Formula	Space group	System	Functional	Remark	Result	measured
monoclinic Cs₂Hg₃I₈	No. 8	-	LAK	-	volume 48 Å³/atom	volume 45.23 Å³/atom (294 K, diffraction)
Ta4AlC3	P63/mmc	-	optB86b-vdW	-	volume 13 Å³/atom	volume 12.64 Å³/atom (293 K, diffraction)
cubic PrAs (praseodymium arsenide)	No. 225	-	HSEsol	-	volume 27 Å³/atom	volume 26.96 Å³/atom (diffraction)
Ca2N	R-3m	-	AM05	-	lattice constant a 3.563 Å; lattice constant c 19.123 Å	a = 3.627, c = 18.972 Å (298 K, diffraction)
Ba2V4Te3O18	C2/c	-	hybrid DFT (HSE06)	-	volume 16 Å³/atom	volume 15.09 Å³/atom (293 K, diffraction)
Fe4O5	Cmcm	-	r2SCAN+U	-	lattice constant a 2.885 Å; lattice constant b 9.946 Å; lattice constant c 12.593 Å	a = 2.893, b = 9.807, c = 12.583 Å (X-ray powder diffraction, on the paper's own axes)
monoclinic AuCl₃ (gold(III) chloride)	No. 14	-	BLYP	it relaxed far from the starting structure	volume 101 Å³/atom	volume 26.81 Å³/atom (diffraction)
orthorhombic SbF₃ (antimony trifluoride)	No. 40	-	DFT (PBE)	-	volume 18 Å³/atom	volume 16.76 Å³/atom (diffraction)
beta-gallium(III) oxide	-	at the r²SCAN equilibrium geometry	r2SCAN with independent particles and G0W0's gap, where absorption reaches 1 per μm	by direct transitions alone, 0.15 eV above the indirect gap	calculated optical gap 4.99 eV	band gap 4.6 eV (beta, monoclinic, powder, 300 K, diffuse reflectance)
delta-MoN	P63mc	-	AM05	-	elastic constant C33 802 GPa; elastic constant C44 292 GPa; elastic constant C66 192 GPa	-
monoclinic K₂CuIn₃Se₆	No. 15	geometry optimized at the r²SCAN+rVV10 level	PBEsol-1/2	-	calculated least direct gap 1.96 eV	-
brownmillerite Sr₂Co₂O₅	No. 46	-	DFT (LDA)	-	spin moment of Co 1.65 μB; spin moment of O 0.17 μB	ordered moment 3.12 μB (for Co, give or take 0.13, the larger of two, on the octahedral site, at 10 K, by neutron diffraction, on a powder)
cubic Ni₃S₄ (trinickel tetrasulfide)	No. 227	-	DFT (PBE)	-	volume 15 Å³/atom	volume 16.05 Å³/atom (diffraction)
Tl2TeBr6	P4/mnc	-	hybrid DFT (HSE06)	-	calculated band gap 2.8 eV	optical gap 2.06 eV (optical)
orthorhombic CsSnI₃ (cesium tin iodide)	No. 62	-	DFT (PBE)	it relaxed far from the starting structure	lattice constant a 8.949 Å; lattice constant b 12.508 Å; lattice constant c 8.679 Å	a = 10.35, b = 4.763, c = 17.684 Å (300 K, X-ray diffraction, on the paper's own axes)
LiSAF (LiSAF)	-	-	DFT (LDA)	-	energy of formation -3.8 eV/atom	-
C15 ZrFe₂	No. 227	-	HSE06+D3	-	bulk modulus 135 GPa	bulk modulus 148.2 GPa (C15 Laves, polycrystal, corrected for porosity, ultrasonic pulse-echo)
orthorhombic Fe₃Al₂Si₄	No. 63	-	PBE+D3	-	net moment 0.0 μB/atom	-
monoclinic Ba₂ZnV₂O₈	No. 14	-	SCAN	-	calculated least direct gap 3.93 eV	-
half-Heusler ZrCoSb	No. 216	-	r2SCAN+D3	-	bulk modulus 151 GPa	bulk modulus 135 GPa
perovskite potassium cobalt fluoride	No. 221	-	PBE+U	in its own antiferromagnetic order	net moment 0.0 μB/atom	-
hexagonal La₅Ge₃	No. 193	-	optB86b-vdW	-	net moment 0.0 μB/atom	-
monoclinic CaTe₂O₅	No. 14	-	DFT (LDA)	-	electronic permittivity 4.12	-
gadolinium orthoferrite perovskite	-	-	r2SCAN+D3	in its own antiferromagnetic order	net moment 0.0 μB/atom	saturation moment per atom 0.0098 μB (orthoferrite, in a saturating field, weak ferromagnetic moment of canted antiferromagnet)
HoRh	Pm-3m	-	r2SCAN+D4	4f moments left out	net moment 0.0 μB/atom	-
orthorhombic RbSb	No. 19	-	HSE06+D3	-	lattice constant a 7.027 Å; lattice constant b 7.121 Å; lattice constant c 12.523 Å	a = 7.315, b = 7.197, c = 12.815 Å (on the paper's own axes)
monoclinic WCl₄ (tungsten tetrachloride)	No. 12	-	HSEsol	-	calculated least direct gap 1.34 eV	-
D024 TiPd₃	No. 194	-	DFT (r2SCAN)	-	lattice constant a 5.506 Å; lattice constant c 8.993 Å	a = 5.489, c = 8.964 Å
orthorhombic indium vanadate	-	at the r²SCAN equilibrium geometry	r2SCANh	-	calculated least direct gap 4.46 eV	-
gamma-copper(I) chloride	-	-	DFT (PBE)	-	elastic constant C33 57.1 GPa; elastic constant C44 16.3 GPa; elastic constant C66 16.3 GPa	C44 13.6 GPa (single crystal, 300 K)
trigonal EuCd₂P₂	No. 164	-	DFT (PBE)	-	energy of formation -0.6 eV/atom	-
cubic Pd₂ZrIn	No. 225	-	DFT (r2SCAN)	-	energy of formation -0.8 eV/atom	-